Crystal & Space group & System & expt. & Method & Remark & Result \\
\hline
intermetallic MgIr$_{2}$Sn$_{2}$ & P$\bar{3}$m1, trigonal & - & - & DFT-PBEsol & - & formation energy -0.31 eV/atom \\
lanthanum titanium gallium carbide (LaTi$_{2}$GaC) & P4/mmm, tetragonal & - & - & r2SCAN+SOC & - & largest spin moment on one atom 0.638 μB; largest orbital moment on one atom, in size 0.015 μB \\
pyrite PdSe$_{2}$ & - & at a pressure of 8 GPa & - & SG4 & - & lowest optical phonon at the zone centre (negative if imaginary) 47.98 cm⁻¹ \\
GaNbO4 & P21212 & - & - & DFT-r2SCAN & without LO-TO splitting & highest zone-center phonon frequency 831 cm-1 \\
Na$_{2}$ZnGeTe$_{4}$ & I$\bar{4}$, tetragonal & - & - & PET-OMat-S (machine-learned potential) & - & bulk modulus 20 GPa \\
CaF2-type NiSi$_{2}$ & - & - & volume = 13.17 Å³/atom (diffraction) & optB88-vdW & - & volume 13.6 Å³/atom \\
intermetallic HfZrMo$_{4}$ & F$\bar{4}$3m, cubic & using the HfZrCo$_{4}$ cell parameters & - & MACE-MPA-0 (machine-learned potential) & - & lowest optical phonon at the zone centre (negative if imaginary) 126.7 cm⁻¹ \\
indium gallium aluminum antimonide (In$_{2}$Ga$_{2}$AlSb$_{5}$) & I$\bar{4}$m2, tetragonal & - & - & DFT-HSE06 & doubtful: it includes the strain energy of another functional's geometry & formation energy -0.24 eV/atom \\
GaAl$_{3}$As$_{2}$Sb$_{2}$ & P$\bar{4}$m2, tetragonal & using the GaAl$_{3}$P$_{2}$Sb$_{2}$ cell parameters & - & SCAN+rVV10 & - & theoretical band gap 1.03 eV \\
indium gallium nitride (InGa$_{4}$N$_{5}$) & Imm2, orthorhombic & - & - & DFT-r2SCAN & without LO-TO splitting & highest zone-center phonon frequency 690 cm-1 \\
NaPS$_{2}$ & C2/c, monoclinic & - & - & DSH & - & theoretical band gap 2.38 eV \\
GaAlTe2 & P-6m2 & - & - & DFT (LDA) & doubtful: the gap is so narrow that the bands may be inverted & hole mass (harmonic mean over directions) 0.208 m_e \\